Computed values

TiSiCO₆ (P2, no. 3) / GGA-PBEsol / crystal density 2.540 g/cm³ / avg. NN distance rNN 1.506 angstrom / lattice parameter along the a axis 4.760 angstrom / b lattice parameter 5.535 angstrom / c-axis length 5.088 angstrom / angle between the a and c axes of the conventional cell 116.2 deg
bcc molybdenum, (111) surface plane, 6.3 Å slab / SCAN (remark: doubtful: it includes the strain energy of another functional's geometry) / E_surf 3.34 J m⁻² [measured: Mo (Im-3m): mean surface energy = 2.6 J/m²]
rock-salt lead sulfide, neutral Pb-on-S antisite (Pb_S), 54-atom supercell / DFT-LDA (remark: doubtful: the moment doesn't fit the electron count, so bands are partly filled on this k-mesh) / total magnetic moment per cell 0.977 Bohr magnetons / largest single-site spin moment (m_max) 0.485 Bohr magnetons
hexagonal gallium phosphide, substitutional Ge on the Ga site (Ge_Ga), 1 in every 18 substituted / GGA-PBEsol / lattice parameter along the a axis 3.843 angstrom / c-axis length 6.299 angstrom / average of the 4 shortest interatomic distances from the doping site 2.380 angstrom / atomic volume change ΔΩ/Ω0 0.268 %
ZnMgO₂ (P4̄m2, no. 115), substitutional N on the O site (N_O), 1 in every 16 substituted / SevenNet-0 (machine-learned potential) / substitution energy 4.79 eV
ZrHfCs₄Br₁₂ (R3̄m, no. 166) / r²SCAN (remark: doubtful) / effective mass of electrons 2.02 mₑ
LaAgF4 (R-3m) / GGA-PBEsol (remark: without LO-TO splitting) / highest-frequency Γ mode without LO–TO splitting 399 cm⁻¹
In₂Sc₃N₅ (Immm, no. 71), neutral Sc-on-In antisite (Sc_In), 30-atom supercell / B3LYP+D3(BJ) / calculated largest spacing between adjacent energy levels near the Fermi level 2.686 eV / calculated HOMO-LUMO energy gap ΔEHL 2.686 eV
MoW₂Si₆ (C222, no. 21), (001) surface plane, 13.2 Å slab / DFT-LDA (remark: doubtful: it includes the strain energy of another functional's geometry) / E_surf 2.34 J m⁻²
Ti2SnO6 (C222) / GGA-PBEsol (remark: doubtful) / effective mass of electrons 1.56 mₑ
Ga₃PAs₂ (P6₃mc, no. 186), (101̄0) surface plane, 6.8 Å slab / PET-OMat-S+D3(BJ) (machine-learned potential) / E_surf 0.75 J m⁻²
cubic zirconium nitride / DFT-LDA / mean atomic volume 11.6 A^3/atom [measured: volume = 11.99 Å³/atom (diffraction)]